DFT results

rhombohedral Hg3MgSTe3 [R3m] by SG4 → bulk modulus 42 GPa
tetragonal In2Ga2PSb3 [P-4m2] by r2SCAN → bulk modulus 53 GPa
LiSbF6 [Fm-3m] by PBEsol → bulk modulus 33 GPa
tetragonal Zr2WC2 [P4/mbm] by HSE06 → bulk modulus 240 GPa
tetragonal RhCo3Ag3Cu [P-4m2] by PET-OMat-S (machine-learned potential) → bulk modulus 142 GPa
trigonal Bi2Se3 [P-3m1] by r²SCAN+D3(BJ) → bulk modulus 33 GPa; vs experimental value: Bi2Se3 (R-3m): bulk modulus = 32.9 GPa (powder, equation-of-state fit)
tetragonal Cd8Ge [I4/mmm] by PBEsol → bulk modulus 62 GPa
Nb7Ni [Im-3m] by HSE06 → bulk modulus 187 GPa
rhombohedral WPd4 [R-3m] by PET-OMat-S (machine-learned potential) → bulk modulus 185 GPa
monoclinic Bi4P3Se [Pm] by r2SCAN → bulk modulus 44 GPa
IrNiSi [P4/nmm] by r2SCAN → bulk modulus 260 GPa
monoclinic Ni3Ag2Cu2 [C2/m] by EAM (force field) → bulk modulus 110 GPa
rhombohedral Pb8Si7C [R3m] by PET-OMat-S (machine-learned potential) → bulk modulus 44 GPa
tetragonal Na2InBO4 [I-4] by PBEsol → bulk modulus 87 GPa
trigonal Al3As2Sb [P31m] by PET-OMat-S+D3(BJ) (machine-learned potential) → bulk modulus 66 GPa
USbS [P4/nmm] by MACE-MPA-0 (machine-learned potential) → bulk modulus 75 GPa